DFT results

When a CN₂Nb₂V(001) slab [I4/mmm, tetragonal] (13.4 Å film) is calculated with r2SCAN, the near-Fermi-level density of states (DOS, window half-width ≈ 0.2 eV) is 0.539 states/eV per atom. We ran HSE06@PBE on a 2D sheet of Al₂InGaSe₄ (aluminum indium gallium selenide) (remark: doubtful) and found that its CBM depth below vacuum is 3.6 eV. We ran r2SCAN on BiGa₄Sb₃ [Pmm2, orthorhombic] and found that its computed electronic band gap is 0.0 eV. When a cubic ClCsO₄(001) slab (12.1 Å film) is calculated with PBEsol, the ionization energy is 6.9 eV. When a neutral gallium vacancy defect (site 2 of 8) in Ga₈S₂Se₃Te₃ [P3m1, trigonal] (48-atom cell, from the pure elements) is calculated with PET-OMat-S+D3(BJ) (machine-learned potential), the defect formation enthalpy ΔHf is 1.6 eV. When a neutral O vacancy (next to 2 Hf) in HfZrO4 [P-4m2] (24-atom cell, from the pure elements) is calculated with SevenNet-l3i5+D3(BJ) (machine-learned potential), the defect formation enthalpy ΔHf is 6.4 eV. When a 2D sheet of MoSeTe [P6₃mc, hexagonal] (3 layers) is calculated with rev-vdW-DF2 (remark: doubtful), the ionization energy is 5.7 eV. We ran LDA on a wurtzite BP(101̄0) slab [P6₃mc, hexagonal] (5.5 Å film) and found that its computed min. direct gap is 1.651 eV. As measured, BP (F-43m) has a smallest direct gap of 4.25 eV (film, photo- and electroreflectance).